Calculated properties

With r2SCAN+rVV10, we obtain for H<sub>2</sub>P<sub>2</sub>Pd [P2<sub>1</sub>/c] a volume of 13.6 Å3/atom. With DFT-r2SCAN, we obtain for Al<sub>6</sub>CaTb [P-6m2] a volume of 20.1 Å3/atom. Calculations on O<sub>6</sub>RhSr<sub>3</sub>Y [R-3c] with DFT-r2SCAN yield a volume of 14.2 Å3/atom. Calculations on O<sub>8</sub>PbSi<sub>2</sub>Zr [C2/m] with r2SCAN+rVV10 yield a volume of 11.2 Å3/atom. Calculations on α-Ta2C [P-3m1] with DFT-r2SCAN yield a volume of 13.8 Å3/atom. As measured, it has a volume of 13.77 Å³/atom (293 K, diffraction). Calculations on BiDyRh [P-62m] with DFT-r2SCAN yield a volume of 22.1 Å3/atom. With r2SCAN+rVV10, we obtain for Cl<sub>8</sub>IrPt [C222] a volume of 23.7 Å3/atom. Calculations on beryllium molybdate [I-4] with DFT-r2SCAN yield a volume of 19.2 Å3/atom. Calculations on KVO<sub>3</sub>·H<sub>2</sub>O [Pna2<sub>1</sub>] with DFT-r2SCAN yield a volume of 12.5 Å3/atom. With DFT-r2SCAN, we obtain for Np2N2Se [P-3m1] a volume of 17.8 Å3/atom. Calculations on CaP<sub>4</sub>Rh<sub>3</sub>Tc<sub>3</sub> [P-6m2] with DFT-PBEsol yield a volume of 13.9 Å3/atom. With DFT-r2SCAN, we obtain for Bi<sub>2</sub>Hf<sub>4</sub>IrLi [I4/mcm] (nonmagnetic calculation) a volume of 21.1 Å3/atom. Calculations on GeHf<sub>2</sub>SbTh<sub>2</sub> [I4mm] with DFT-r2SCAN yield a volume of 25.5 Å3/atom. Calculations on GaMg<sub>2</sub>O<sub>6</sub>Sb [R3] with r2SCAN+rVV10 yield a volume of 10.3 Å3/atom. With optB86b-vdW, we obtain for GaI<sub>2</sub>Y<sub>2</sub> [R-3m] a volume of 31.6 Å3/atom. With r2SCAN+rVV10, we obtain for α-MgCl2 [R-3m] a volume of 22.1 Å3/atom. In experiments on it, the volume is 21.88 Å³/atom (diffraction). With r2SCAN+rVV10, we obtain for BrOsP [P2<sub>1</sub>/c] a volume of 19.4 Å3/atom. Calculations on NbMo2Re [Immm] with r2SCAN+rVV10 yield a volume of 15.8 Å3/atom. With DFT-r2SCAN, we obtain for PSSc [Pnma] a volume of 16.8 Å3/atom. With DFT-r2SCAN, we obtain for LaP<sub>2</sub>Pt<sub>2</sub> [P4/nmm] a volume of 18.0 Å3/atom. With DFT (LDA), we obtain for Er<sub>2</sub>NiSn<sub>6</sub> [Cmmm] a volume of 22.3 Å3/atom. With DFT-r2SCAN, we obtain for NaMgH3 [R-3c] a volume of 11.0 Å3/atom. As measured, NaMgH3 (Pnma) has a volume of 11.38 Å³/atom (diffraction). With r2SCAN+rVV10, we obtain for Ag<sub>2</sub>Br<sub>4</sub>Mg [Fd-3m] a volume of 27.1 Å3/atom. Calculations on ThCr2Si2-type SrPd2Sb2 [I4/mmm] with r2SCAN+rVV10 yield a volume of 23.4 Å3/atom.